{"formula": "zincblende BP", "xc": "GW (G₀W₀@PBEsol)", "calculated direct gap Eg,dir [eV]": 4.312, "measured": "BP (F-43m): smallest direct gap 4.25 eV (film, photo- and electroreflectance)"}
{"formula": "w-BN", "sg": "P63mc", "xc": "HSE06", "calculated direct gap Eg,dir [eV]": 9.905, "measured": "BN (hexagonal layered, P63/mmc): smallest direct gap 6.36 eV (film, 300 K, photocurrent excitation spectroscopy)"}